Simulation summary

Q: What does GGA-PBEsol give for Cd6S5Te (space group R3, No. 146) (+0.5% uniaxial strain along [1-100])?
A: The cell volume per atom is 26 A^3/atom.

Task: estimate the rVV10 result for C2N2O6S2 (space group C2/c) (at 3 GPa).
Answer: cell volume per atom 11 A^3/atom

Task: estimate the r2SCAN meta-GGA result for orthorhombic caesium lead bromide (space group Pnma, No. 62) (-1.5% biaxial strain in the (010) plane).
Answer: cell volume per atom 38 A^3/atom
Experiment gives unstrained CsPbBr3 (Pnma) a volume of 39.83 Å³/atom (diffraction).

Task: estimate the GGA-PBEsol result for InGa4Al2Sb7 (space group R3m, No. 160) (-1.5% biaxial strain in the (0001) plane).
Answer: cell volume per atom 29 A^3/atom

Task: estimate the HSE06+D3 result for C10H4F2O2S (space group Pnma) (at 3 GPa).
Answer: cell volume per atom 10 A^3/atom
Experiment gives C10H4F2O2S (Pnma) at ambient pressure a volume of 11.22 Å³/atom (120 K, diffraction).

Q: What does PBEsol+D3(BJ)-ATM give for K4WO5 (space group I4)?
A: The cell volume per atom is 17 A^3/atom.

Q: What does SevenNet-l3i5 (machine-learned potential) give for Ag4Al3GaTe8 (space group Cm, No. 8) (-1.5% uniaxial strain along [001])?
A: The cell volume per atom is 32 A^3/atom.

Q: What does r2SCAN+D3(BJ) give for SiP (space group R3m)?
A: The cell volume per atom is 20 A^3/atom.
Measurements on SiP (Cmc21) find a volume of 20.64 Å³/atom (293 K, diffraction).

Q: What does GGA-PBEsol give for BaZn7O8 (space group P3m1, No. 156)?
A: The cell volume per atom is 13 A^3/atom.

Task: estimate the DFT-LDA result for AuAlSe2 (space group I-42d, No. 122).
Answer: cell volume per atom 23 A^3/atom

Task: estimate the r2SCAN meta-GGA result for TaRhCoPt (space group Pmmm, No. 47) (-1% uniaxial strain along [001]).
Answer: cell volume per atom 14 A^3/atom

Task: estimate the rev-vdW-DF2 result for AgAlP2SeS5 (space group P1, No. 1).
Answer: cell volume per atom 21 A^3/atom

Q: What does r2SCAN meta-GGA give for Fe5Ni6Si (space group C2/m, No. 12)?
A: The cell volume per atom is 11 A^3/atom.

Task: estimate the HSE06+D3 result for NbSBr2 (space group C2, No. 5).
Answer: cell volume per atom 27 A^3/atom

Q: What does GGA-PBEsol give for Zr5Ni2Rh (space group P-4m2, No. 115)?
A: The cell volume per atom is 18 A^3/atom.

Q: What does DFT-LDA give for MnFe4Al3 (space group P4/mmm, No. 123) (+1% uniaxial strain along [001]) (remark: doubtful)?
A: The cell volume per atom is 11 A^3/atom.

Q: What does MACE-MPA-0 (machine-learned potential) give for Sc4PdPt3 (space group R-3m, No. 166)?
A: The cell volume per atom is 18 A^3/atom.

Task: estimate the MACE-MPA-0 (machine-learned potential) result for CsEuTe2 (space group P63/mmc).
Answer: cell volume per atom 44 A^3/atom

Task: estimate the r2SCAN+D4 result for C6H16ClIN2Zn (space group C2/c, No. 15).
Answer: cell volume per atom 11 A^3/atom
Measurements on it find a volume of 10.90 Å³/atom (100 K, diffraction).

Task: estimate the GGA-PBEsol result for MgCd3SeSTe2 (space group Cm, No. 8).
Answer: cell volume per atom 30 A^3/atom

Task: estimate the GGA-PBEsol result for NaLaNiCuAs2 (space group P-6m2, No. 187) (+0.8% biaxial strain in the (0001) plane).
Answer: cell volume per atom 20 A^3/atom

Q: What does r2SCAN meta-GGA give for Hf2SC MAX phase?
A: The cell volume per atom is 15 A^3/atom.

Q: What does GGA-PBEsol give for Zr2CoSi2 (space group C2/m) (+0.75% uniaxial strain along [001])?
A: The cell volume per atom is 16 A^3/atom.

Q: What does HSE06 hybrid DFT give for Zr5Ru4In (space group P4/mmm, No. 123) (+2.4% uniaxial strain along [100])?
A: The cell volume per atom is 18 A^3/atom.

Task: estimate the PET-OMat-S (machine-learned potential) result for ZrW2MoSi4 (space group C2/m, No. 12).
Answer: cell volume per atom 16 A^3/atom

Q: What does PET-OMat-S+D3(BJ) (machine-learned potential) give for C2H6Cl5SeTa (space group Cmc21) (+1% biaxial strain in the (001) plane)?
A: The cell volume per atom is 18 A^3/atom.

Task: estimate the PET-OMat-S (machine-learned potential) result for MnFe3PtNi3 (space group Imm2, No. 44) (-1% biaxial strain in the (001) plane).
Answer: cell volume per atom 12 A^3/atom

Task: estimate the HSE06 hybrid DFT result for IrIn4 (space group Im-3m, No. 229).
Answer: cell volume per atom 24 A^3/atom

Q: What does MACE-MPA-0 (machine-learned potential) give for IrCuO4 (space group Cmmm)?
A: The cell volume per atom is 11 A^3/atom.

Task: estimate the r2SCAN meta-GGA result for PtCuF6 (space group R-3) (at 4 GPa).
Answer: cell volume per atom 11 A^3/atom
Experimentally, PtCuF6 (P-1) at ambient pressure has a volume of 12.28 Å³/atom (diffraction).

Q: What does GGA-PBEsol give for Ga3Al5N8 (space group Pm) (Pm order with 50% unlike pairs)?
A: The cell volume per atom is 11 A^3/atom.

Q: What does vdW-DF-C09 give for PdAu6Sn (space group I4/mmm, No. 139)?
A: The cell volume per atom is 18 A^3/atom.